Computed values

compound & space group & case & expt. & theory & remark & result \\
\hline
orthorhombic In$_{4}$N$_{2}$AsSb & Pmm2, no. 25 & S incorporated on the As sublattice ($\mathrm{S_{As}}$), on 1 of 4 sublattice sites & - & r2SCAN meta-GGA & - & lattice constant a 3.827 Å; b-axis length 8.051 Å; lattice constant c 5.837 Å; average nearest-neighbor distance at the 4-coordinate dopant site 2.598 Å; relative change in volume per atom -0.324 % \\
YCu6Ga6 & C2/m & - & - & r2SCAN meta-GGA & - & lattice constant a 9.861 Å; b-axis length 8.607 Å; lattice constant c 5.135 Å \\
cubic ScAuCuGa intermetallic & F-43m, no. 216 & Pd incorporated on the Cu sublattice ($\mathrm{Pd_{Cu}}$), on 1 of 8 sublattice sites & - & r2SCAN meta-GGA & - & lattice constant a 6.379 Å; average nearest-neighbor distance at the 8-coordinate dopant site 2.784 Å; relative change in volume per atom 0.575 % \\
trigonal TiSi$_{3}$C$_{4}$ & P3m1, no. 156 & vanadium incorporated on the Ti sublattice (site 1 of 2), V doping level: 25% & - & r2SCAN meta-GGA & - & lattice constant a 3.120 Å; lattice constant c 20.69 Å; average nearest-neighbor distance at the 4-coordinate dopant site 1.943 Å; relative change in volume per atom -0.803 % \\
WAl3 & Pmm2 & - & - & r2SCAN meta-GGA & - & lattice constant a 2.761 Å; b-axis length 4.568 Å; lattice constant c 4.815 Å \\
monoclinic Bi$_{2}$GeO$_{5}$ & Cm, no. 8 & - & - & DFT (PBEsol) & - & lattice constant a 7.520 Å; b-axis length 8.192 Å; lattice constant c 5.630 Å \\
Ca8AuBi5 & I-4 & Na substituting for Ca (site 1 of 2), 12.5% Na & - & r2SCAN meta-GGA & - & lattice constant a 9.578 Å; lattice constant c 9.617 Å; average nearest-neighbor distance at the 9-coordinate dopant site 3.492 Å; relative change in volume per atom -0.057 % \\
chalcopyrite silver aluminum disulfide & I-42d, no. 122 & Te incorporated on the Al sublattice ($\mathrm{Te_{Al}}$), on 1 of 10 sublattice sites & - & r2SCAN meta-GGA & - & lattice constant a 5.723 Å; lattice constant c 10.59 Å; average nearest-neighbor distance at the 4-coordinate dopant site 2.677 Å; relative change in volume per atom 2.110 % \\
A15 Cr$_{3}$Ge & - & Mn incorporated on the Ge sublattice ($\mathrm{Mn_{Ge}}$), on 1 of 8 sublattice sites & - & r2SCAN meta-GGA & - & lattice constant a 4.546 Å; average nearest-neighbor distance at the 12-coordinate dopant site 2.531 Å; relative change in volume per atom -0.036 % \\
hexagonal GdCd$_{2}$ intermetallic & P6/mmm, no. 191 & - & a = 4.941, c = 3.466 Å (powder X-ray diffraction) & DFT (PBEsol) & - & lattice constant a 4.919 Å; lattice constant c 3.373 Å; ρ$_{calc}$ 8.975 g cm⁻³; mean nearest-neighbour (NN) spacing 2.994 Å; minimum nearest-neighbour distance 2.840 Å \\
Mn14FeCo & P4/mmm & - & - & DFT (PBEsol) & doubtful & lattice constant a 4.942 Å; lattice constant c 6.882 Å \\
orthorhombic ScPO$_{4}$ (scandium orthophosphate) & Cmcm, no. 63 & - & ScPO4 (tetragonal, I41/amd): density 3.7 g/cm³ & r2SCAN meta-GGA & - & lattice constant a 5.295 Å; b-axis length 8.002 Å; lattice constant c 6.687 Å; ρ$_{calc}$ 3.280 g cm⁻³; mean nearest-neighbour (NN) spacing 1.616 Å; avg. distance from P to its 4 NNs 1.537 Å \\
trigonal SrRh$_{2}$O$_{6}$ (strontium rhodium oxide) & P-31m, no. 162 & Ni incorporated on the Rh sublattice ($\mathrm{Ni_{Rh}}$), on 1 of 6 sublattice sites & - & DFT (PBEsol) & - & lattice constant a 5.127 Å; lattice constant c 5.209 Å; average nearest-neighbor distance at the 6-coordinate dopant site 1.849 Å; relative change in volume per atom -1.698 % \\
In2Sb2S3Te3 & Pm & - & - & r²SCAN+D3(BJ) & - & lattice constant a 7.031 Å; b-axis length 4.040 Å; lattice constant c 9.955 Å; ρ$_{calc}$ 5.750 g cm⁻³; mean nearest-neighbour (NN) spacing 2.713 Å; interaxial angle β in the conventional cell 103.5 degrees \\
tetragonal Hf$_{3}$Te$_{2}$ (hafnium telluride) & I4/mmm, no. 139 & Gd incorporated on the Hf sublattice ($\mathrm{Gd_{Hf}}$) (10-fold site), on 1 of 15 sublattice sites & - & rVV10 & - & lattice constant a 3.738 Å; lattice constant c 18.59 Å; average nearest-neighbor distance at the 10-coordinate dopant site 3.181 Å; relative change in volume per atom 1.331 % \\
orthorhombic Cs$_{2}$SnBrI$_{3}$ & Immm, no. 71 & S incorporated on the I sublattice ($\mathrm{S_{I}}$) (6-fold site), on 1 of 15 sublattice sites & - & r2SCAN meta-GGA & - & lattice constant a 5.798 Å; b-axis length 5.950 Å; lattice constant c 19.37 Å; average nearest-neighbor distance at the 2-coordinate dopant site 2.529 Å; relative change in volume per atom -4.337 % \\
rhombohedral Fe$_{2}$O$_{3}$ (iron sesquioxide) & R-3c, no. 167 & - & - & DFT (PBEsol) & - & lattice constant a 4.698 Å; lattice constant c 13.19 Å \\
cubic MgFe$_{2}$ intermetallic & Fd-3m, no. 227 & - & - & r2SCAN meta-GGA & - & lattice constant a 7.039 Å \\
monoclinic TiCoNi$_{2}$Si$_{2}$ (titanium cobalt nickel silicide) & P2$_{1}$/m, no. 11 & - & - & r2SCAN meta-GGA & - & lattice constant a 5.738 Å; b-axis length 3.560 Å; lattice constant c 6.941 Å \\
trigonal In$_{4}$Al$_{2}$N$_{5}$P & P3m1, no. 156 & - & - & r2SCAN meta-GGA & - & lattice constant a 3.517 Å; lattice constant c 17.20 Å \\
trigonal In$_{3}$GaAl$_{4}$P$_{8}$ (indium gallium aluminum phosphide) & P3m1, no. 156 & Ge incorporated on the Al sublattice ($\mathrm{Ge_{Al}}$) (site 2 of 4), on 1 of 12 sublattice sites & - & r2SCAN meta-GGA & - & lattice constant a 3.981 Å; lattice constant c 26.16 Å; average nearest-neighbor distance at the 4-coordinate dopant site 2.455 Å; relative change in volume per atom 0.213 % \\
monoclinic In$_{2}$GaAl$_{3}$Sb$_{6}$ (indium gallium aluminum antimonide) & Pm, no. 6 & - & - & r2SCAN meta-GGA & - & lattice constant a 7.704 Å; b-axis length 4.447 Å; lattice constant c 10.91 Å \\
CrWN2 & Pmm2 & Nb substituting for W, under -1.6% of biaxial strain in the (001) plane ({10-10} on the underlying hexagonal axes), 25% Nb & - & DFT (PBEsol) & - & lattice constant a 2.694 Å; b-axis length 2.727 Å; lattice constant c 4.840 Å; average nearest-neighbor distance at the 6-coordinate dopant site 2.131 Å; relative change in volume per atom 0.386 % \\
AgCd2GaSe4 & Pm & - & - & r2SCAN meta-GGA & - & lattice constant a 6.986 Å; b-axis length 4.182 Å; lattice constant c 7.458 Å \\